Computed values

According to DFT (r2SCAN), the strontium vanadium nickel arsenide SrVNiAs2 (P4/nmm, No. 129) has a largest atomic magnetic moment of 1.51 μ_B, a net magnetization of 0.00 T, a magnitude of the spin polarisation P at the Fermi energy of 0.0 % and an energy of the lowest non-ferromagnetic order relative to the ferromagnetic state of -118 meV per magnetic atom.

At the DFT (r2SCAN) level, the uranium tantalum nitride UTa4N5 (R-3m, No. 166) (remark: the magnetic order is undecided) shows a largest atomic magnetic moment of 1.41 μ_B, a net magnetization of 0.21 T, a magnitude of the spin polarisation P at the Fermi energy of 42 % and an energy of the lowest non-ferromagnetic order relative to the ferromagnetic state of 4 meV per magnetic atom.

At the r2SCAN+rVV10 level, BaMn(CO3)F2 (P63/m, No. 176) shows a largest atomic magnetic moment of 4.09 μ_B, a net magnetization of 0.00 T and an energy of the lowest non-ferromagnetic order relative to the ferromagnetic state of -13 meV per magnetic atom.

In the lab, MnO2 (P42/mnm) shows an ordered moment of 2.34 μB (rutile, for Mn, neutron scattering). At the DFT (r2SCAN) level, beta-manganese dioxide (P42/mnm, No. 136) shows a largest atomic magnetic moment of 2.39 μ_B, a net magnetization of 0.00 T and an energy of the lowest non-ferromagnetic order relative to the ferromagnetic state of -58.8 meV per magnetic atom.

According to r2SCAN+U, GaCr(HF2)F5 (Pc, No. 7) has a largest atomic magnetic moment of 2.40 μ_B, a net magnetization of 0.00 T and an energy of the lowest non-ferromagnetic order relative to the ferromagnetic state of -10 meV per magnetic atom.

According to r2SCAN+U, the lanthanum manganese niobium oxide La2MnNbO6 (P21/c, No. 14) has a largest atomic magnetic moment of 4.18 μ_B, a net magnetization of 0.35 T and an energy of the lowest non-ferromagnetic order relative to the ferromagnetic state of 16 meV per magnetic atom.

According to DFT (r2SCAN), NaFeGeF7 (Imma, No. 74) has a largest atomic magnetic moment of 3.35 μ_B, a net magnetization of 0.00 T and an energy of the lowest non-ferromagnetic order relative to the ferromagnetic state of -30 meV per magnetic atom.

At the DFT (r2SCAN) level, the lithium iron phosphide Li3Fe4P4 (P4mm, No. 99) shows a largest atomic magnetic moment of 2.35 μ_B, a net magnetization of 0.00 T, a magnitude of the spin polarisation P at the Fermi energy of 0.0 % and an energy of the lowest non-ferromagnetic order relative to the ferromagnetic state of -143 meV per magnetic atom.

At the DFT (r2SCAN) level, the gadolinium magnesium silicide Gd2MgSi2 (P4/mbm, No. 127) shows a largest atomic magnetic moment of 7.16 μ_B, a net magnetization of 0.00 T, a magnitude of the spin polarisation P at the Fermi energy of 0.0 % and an energy of the lowest non-ferromagnetic order relative to the ferromagnetic state of -28 meV per magnetic atom.

According to r2SCAN+U, CoTcO3 (R-3) has a largest atomic magnetic moment of 2.50 μ_B, a net magnetization of 0.00 T and an energy of the lowest non-ferromagnetic order relative to the ferromagnetic state of -150 meV per magnetic atom.

At the r2SCAN+U level, the iron vanadium oxide Fe5V3O12 (C2, No. 5) shows a largest atomic magnetic moment of 3.89 μ_B, a net magnetization of 0.05 T and an energy of the lowest non-ferromagnetic order relative to the ferromagnetic state of -194 meV per magnetic atom.

At the PBE+U level, the cadmium manganese oxide CdMn4O5 (I-4, No. 82) shows a largest atomic magnetic moment of 4.06 μ_B, a net magnetization of 0.00 T and an energy of the lowest non-ferromagnetic order relative to the ferromagnetic state of -92 meV per magnetic atom.

At the DFT (r2SCAN) level, the lithium silver oxide LiAg2O2 (P2/m, No. 10) shows a largest atomic magnetic moment of 0.38 μ_B, a net magnetization of 0.00 T and an energy of the lowest non-ferromagnetic order relative to the ferromagnetic state of -15 meV per magnetic atom.

At the r2SCAN+U level, the silver nickel fluoride Ag3Ni2F7 (Amm2, No. 38) shows a largest atomic magnetic moment of 1.73 μ_B, a net magnetization of 0.00 T and an energy of the lowest non-ferromagnetic order relative to the ferromagnetic state of -6.8 meV per magnetic atom.

According to r2SCAN+U, cavoite (CaV3O7) has a largest atomic magnetic moment of 0.71 μ_B, a net magnetization of 0.00 T and an energy of the lowest non-ferromagnetic order relative to the ferromagnetic state of -1 meV per magnetic atom.

At the DFT (r2SCAN) level, CsCr5Te2S6 (C2/m) shows a largest atomic magnetic moment of 2.81 μ_B, a net magnetization of 0.57 T and an energy of the lowest non-ferromagnetic order relative to the ferromagnetic state of 0.0 meV per magnetic atom.

According to r2SCAN+U, the sodium nickel iron oxide Na4Ni3FeO8 (R-3m, No. 166) (remark: the magnetic order is undecided) has a largest atomic magnetic moment of 3.88 μ_B, a net magnetization of 0.58 T, a magnitude of the spin polarisation P at the Fermi energy of 100 % and an energy of the lowest non-ferromagnetic order relative to the ferromagnetic state of 1 meV per magnetic atom.

According to r2SCAN+rVV10, Mn6P2Se3 (R3m, No. 160) has a largest atomic magnetic moment of 4.34 μ_B, a net magnetization of 0.00 T and an energy of the lowest non-ferromagnetic order relative to the ferromagnetic state of -231 meV per magnetic atom.

According to r2SCAN+U, the indium chromium fluoride InCrF3 (I4/mcm, No. 140) has a largest atomic magnetic moment of 3.09 μ_B, a net magnetization of 0.00 T and an energy of the lowest non-ferromagnetic order relative to the ferromagnetic state of -4 meV per magnetic atom.

At the DFT (r2SCAN) level, the manganese tungsten oxide MnW2O7 (R-3, No. 148) shows a largest atomic magnetic moment of 4.15 μ_B, a net magnetization of 0.00 T and an energy of the lowest non-ferromagnetic order relative to the ferromagnetic state of -6.2 meV per magnetic atom.

According to DFT (r2SCAN), the cesium cobalt oxide Cs2CoO3 (C2/m, No. 12) has a largest atomic magnetic moment of 2.75 μ_B, a net magnetization of 0.00 T and an energy of the lowest non-ferromagnetic order relative to the ferromagnetic state of -354 meV per magnetic atom.

According to DFT (r2SCAN), the lithium manganese fluoride LiMnF3 (P1, No. 1) has a largest atomic magnetic moment of 4.19 μ_B, a net magnetization of 0.00 T and an energy of the lowest non-ferromagnetic order relative to the ferromagnetic state of -16 meV per magnetic atom.

As measured, Cs3CoCl5 (I4/mcm) has an ordered moment of 3.2 μB (tetragonal, for Co, neutron diffraction). According to r2SCAN+U+rVV10, Cs3CoCl5 (I4/mcm) (remark: the magnetic order is undecided) has a largest atomic magnetic moment of 2.57 μ_B, a net magnetization of 0.12 T and an energy of the lowest non-ferromagnetic order relative to the ferromagnetic state of 0.0 meV per magnetic atom.

At the DFT (r2SCAN) level, LaNiAc2O6 (P2/m) (remark: the magnetic order is undecided) shows a largest atomic magnetic moment of 0.76 μ_B, a net magnetization of 0.07 T and an energy of the lowest non-ferromagnetic order relative to the ferromagnetic state of 0.0 meV per magnetic atom.